Computed values

Task: estimate the r2SCAN+rVV10 result for Ga1 S1 Se1 Tl1 [C2/m, #12] (remark: without LO-TO splitting).
Answer: highest-frequency Γ mode without LO–TO splitting 312 1/cm

Task: estimate the PBEsol result for Sc2AlN3 (scandium aluminum nitride) [Immm, #71] (at 10 GPa) (remark: without LO-TO splitting).
Answer: highest-frequency Γ mode without LO–TO splitting 656 1/cm

Q: What does HSE06 give for CdZn4Se2Te3 [R3m] (+2% uniaxial strain along [1-100], other dimensions held) (remark: without LO-TO splitting)?
A: The highest-frequency Γ mode without LO–TO splitting is 219 1/cm.

Task: estimate the PET-MAD-S 1.6 (machine-learned potential) result for NaSrP [F-43m] (remark: without LO-TO splitting).
Answer: highest-frequency Γ mode without LO–TO splitting 212 1/cm

Q: What does PBEsol give for Tl2PdHgBr6 (thallium palladium mercury bromide) [C2/m, #12] (remark: without LO-TO splitting)?
A: The highest-frequency Γ mode without LO–TO splitting is 253 1/cm.

Task: estimate the r2SCAN result for C1 Ge2 Si2 Zr1 [Imm2, #44] (-3% (100) biaxial strain) (remark: without LO-TO splitting).
Answer: highest-frequency Γ mode without LO–TO splitting 704 1/cm

Q: What does PET-MAD-S 1.6 (machine-learned potential) give for BiTe3 (bismuth telluride) [P4/mmm, #123] (remark: without LO-TO splitting)?
A: The highest-frequency Γ mode without LO–TO splitting is 119 1/cm.

Task: estimate the r2SCAN result for In2GaPSb2 [P-4m2] (remark: without LO-TO splitting).
Answer: highest-frequency Γ mode without LO–TO splitting 300 1/cm

Q: What does MACE-MPA-0 (machine-learned potential) give for CuSc2ZrO [P4/mmm] (remark: without LO-TO splitting)?
A: The highest-frequency Γ mode without LO–TO splitting is 433 1/cm.

Task: estimate the r2SCAN+D4 result for LiSr2O6I [R-3] (remark: without LO-TO splitting).
Answer: highest-frequency Γ mode without LO–TO splitting 741 1/cm

Q: What does PBEsol give for SrThCl6 [R-3] (+1.5% shear strain between [11-20] and [0001]) (remark: without LO-TO splitting)?
A: The highest-frequency Γ mode without LO–TO splitting is 302 1/cm.

Task: estimate the HSE06 result for SrFeCoSi2 (strontium iron cobalt silicide) [I-4m2, #119] (+0.75% (001) biaxial strain) (remark: without LO-TO splitting).
Answer: highest-frequency Γ mode without LO–TO splitting 426 1/cm

Task: estimate the vdW-DF-cx result for LaNiAs (lanthanum nickel arsenide) [P6_3/mmc, #194] (remark: without LO-TO splitting).
Answer: highest-frequency Γ mode without LO–TO splitting 240 1/cm

Q: What does PBEsol give for Sc3Al2N5 [I4/mmm] (remark: without LO-TO splitting)?
A: The highest-frequency Γ mode without LO–TO splitting is 787 1/cm.

Task: estimate the r2SCAN result for MgBeZn2O4 (magnesium beryllium zinc oxide) [P3m1, #156] (remark: without LO-TO splitting).
Answer: highest-frequency Γ mode without LO–TO splitting 936 1/cm

Task: estimate the PBEsol result for Al3 As1 P2 [I-4m2, #119] (at 1 GPa) (remark: without LO-TO splitting).
Answer: highest-frequency Γ mode without LO–TO splitting 441 1/cm

Task: estimate the r2SCAN+D3(BJ) result for copper(II) selenite [P-1, #2] (lattice fixed to that of AgSeO3) (remark: doubtful: it relaxed to a cell whose proportions differ from the given one's by over 8%; without LO-TO splitting).
Answer: highest-frequency Γ mode without LO–TO splitting 777 1/cm

Task: estimate the PBEsol result for MgZr3N (magnesium zirconium nitride) [Pmmm, #47] (remark: without LO-TO splitting).
Answer: highest-frequency Γ mode without LO–TO splitting 584 1/cm

Task: estimate the HSE06 result for the La-In-Cd compound La2InCd [P4/mmm, #123] (remark: without LO-TO splitting).
Answer: highest-frequency Γ mode without LO–TO splitting 104 1/cm

Task: estimate the PBEsol result for ordered PbS0.2Se0.2Te0.6 [R3m, #160] (remark: without LO-TO splitting).
Answer: highest-frequency Γ mode without LO–TO splitting 187 1/cm

Task: estimate the HSE06 result for SrAg2PbCl6 [R-3] (+1.5% uniaxial strain along [1-100]) (remark: without LO-TO splitting).
Answer: highest-frequency Γ mode without LO–TO splitting 223 1/cm

Task: estimate the HSE06+D3(BJ) result for Cl4 S1 Sc4 Se3 [Fmm2, #42] (remark: without LO-TO splitting).
Answer: highest-frequency Γ mode without LO–TO splitting 342 1/cm

Task: estimate the PBEsol result for As2 Cu1 Ga3 Se2 [P-4m2, #115] (at 4.5 GPa) (remark: without LO-TO splitting).
Answer: highest-frequency Γ mode without LO–TO splitting 289 1/cm

Q: What does PBEsol give for ordered Ga1.5Al1.5BAs4 [R3m, #160] (remark: without LO-TO splitting)?
A: The highest-frequency Γ mode without LO–TO splitting is 649 1/cm.

Q: What does SevenNet-0 (machine-learned potential) give for C2 S1 Ta4 Zn1 [P-6m2, #187] (remark: without LO-TO splitting)?
A: The highest-frequency Γ mode without LO–TO splitting is 511 1/cm.

Task: estimate the PET-MAD-S 1.6 (machine-learned potential) result for C2 Ge1 Mg1 Mo4 [P-6m2, #187] (remark: without LO-TO splitting).
Answer: highest-frequency Γ mode without LO–TO splitting 573 1/cm

Task: estimate the PET-MAD-S 1.6+D3(BJ) (machine-learned potential) result for In4AlAs4Sb [R3m] (+1.5% shear strain between [1-100] and [11-20]) (remark: without LO-TO splitting).
Answer: highest-frequency Γ mode without LO–TO splitting 360 1/cm

Q: What does Stillinger-Weber (force field) give for ZnCd4SSe4 [Imm2] (+4.5% shear strain between [100] and [010]) (remark: without LO-TO splitting)?
A: The highest-frequency Γ mode without LO–TO splitting is 411 1/cm.

Task: estimate the r2SCAN result for ordered MgSi0.75Ge0.25N2 [P1, #1] (+2.4% [010] uniaxial strain, lateral dimensions fixed) (remark: without LO-TO splitting).
Answer: highest-frequency Γ mode without LO–TO splitting 924 1/cm

Q: What does r2SCAN+D3(BJ) give for Cu1 O2 S1 Si1 [Pmc2_1, #26] (at 1 GPa) (remark: without LO-TO splitting)?
A: The highest-frequency Γ mode without LO–TO splitting is 966 1/cm.

Task: estimate the PBEsol result for C1 Hf3 N2 Nb1 [I4mm, #107] (remark: without LO-TO splitting).
Answer: highest-frequency Γ mode without LO–TO splitting 669 1/cm

When Ba2CaMoO6 (Fm-3m) is measured, the highest zone-centre phonon is 802 cm⁻¹ (powder, Raman).
Q: What does PBEsol give for Ba2CaMoO6 (barium calcium molybdenum oxide) [C2/m, #12] (remark: without LO-TO splitting)?
A: The highest-frequency Γ mode without LO–TO splitting is 786 1/cm.